Q: What does r²SCAN+rVV10 give for hexagonal HgO (space group P3_121)?
A: The volume is 16.0 Å³/atom.
Measurements on HgO (Imm2) find a volume of 16.13 Å³/atom (diffraction).

Task: estimate the DFT (r2SCAN) result for Ir2Si3 (space group Pnma).
Answer: volume 14.5 Å³/atom

Q: What does r²SCAN+rVV10 give for Lu2In3P5 (space group P2/m)?
A: The volume is 23.2 Å³/atom.

Task: estimate the DFT (r2SCAN) result for ThB2 (space group P6/mmm).
Answer: volume 13.6 Å³/atom

Q: What does DFT (r2SCAN) give for GaZr2MoN5 (space group Pm)?
A: The volume is 12.3 Å³/atom.

Task: estimate the DFT (r2SCAN) result for ScCo3Ge3 (space group Pnma).
Answer: volume 13.9 Å³/atom

Task: estimate the r²SCAN+rVV10 result for SnGeO3 (space group R-3).
Answer: volume 14.6 Å³/atom

Q: What does r²SCAN+rVV10 give for GaC (space group P2_1/c)?
A: The volume is 14.6 Å³/atom.